First-principles data

Q: What does DFT-HSE06 give for Zn2SeS (P-4m2)?
A: The calculated minimum direct band gap is 2.860 eV.

Q: What does DFT-PBEsol give for Bi2O2S (I4/mmm)?
A: The lowest optical-branch frequency at the BZ center (negative for an imaginary mode) is 57.33 cm^-1.

Q: What does DFT-r2SCAN give for LuAlNb2O8 (Cm)?
A: The cell volume per atom is 13.4 Å³ per atom.

Task: estimate the PBE0@PBE result for K3TaO8 (I-42m) (+1.6% biaxial (001) strain at constant perpendicular cell length).
Answer: calculated VBM–CBM gap 6.27 eV

Task: estimate the DFT-PBEsol result for pyrite-type CdSe2.
Answer: ΔHf -0.32 eV atom⁻¹

Q: What does PBE+D3(BJ) give for Se (P3121) (-3% biaxial strain in the (0001) plane)?
A: The a-axis lattice constant is 3.938 Å, the unit cell dimension c is 5.226 Å, the density is 5.606 g/cm³, the mean distance to the closest neighbouring atom is 2.461 Å, the minimum first-shell distance around Se is 2.461 Å and the longest Se bond length in the first coordination shell is 2.461 Å.
In experiments on unstrained Se (gray, hexagonal, P3121), the density is 4.809 g/cm³. In experiments on unstrained Se (γ, P3121), a = 4.36, c = 4.96 Å.

Q: What does DFT-PBEsol give for InAlO3 (P63/mmc) (-1.5% biaxial strain in the (0001) plane)?
A: The cell volume per atom is 10.8 Å³ per atom.

Q: What does DFT-PBEsol give for CoPd3Ge2Si2 (Pm)?
A: The cell volume per atom is 14.3 Å³ per atom.

Q: What does GLLB-SC give for ordered Ga0.25Al0.75As (Cm) (+1.5% shear deformation between [001] and [010])?
A: The harmonic average of the effective mass of holes over crystal directions is 0.299 m₀.

Q: What does BLYP give for SrNb2C2 (P2/m) (+2% biaxial (010) strain at constant perpendicular cell length)?
A: The D(E) averaged from about 0.2 eV below to about 0.2 eV above EF is 0.595 states/eV per atom, the E(ε) − E(0) is 13.03 meV atom⁻¹ and the avg. in-plane stress (+ = tension) is 5.303 GPa.

Q: What does RPBE give for ScInO3 (R32) (remark: without LO-TO splitting)?
A: The top zone-centre optical mode is 574 cm^-1.

Task: estimate the PET-OMAD-S (machine-learned potential) result for Pb5C4Ge (P3m1).
Answer: bulk modulus B0 72 GPa

Q: What does DFT-PBE give for O3-LiNiO2 (at a pressure of 5 GPa)?
A: The calculated VBM–CBM gap is 0.00 eV.
In the lab, LiNiO2 (R-3m) at ambient pressure shows a band gap of 0.4 eV (powder).

Q: What does MACE-MPA-0 (machine-learned potential) give for GdGaGe (P-6m2)?
A: The ΔHf is -0.64 eV atom⁻¹.

Task: estimate the DFT-PBEsol result for zinc-blende Sn0.5Ge0.5 (remark: doubtful: it includes the strain energy of another functional's geometry).
Answer: energy relative to the Cm phase -53.97 meV atom⁻¹

Task: estimate the AM05 result for Li7Ge2 (Cmmm).
Answer: ΔHf -0.30 eV atom⁻¹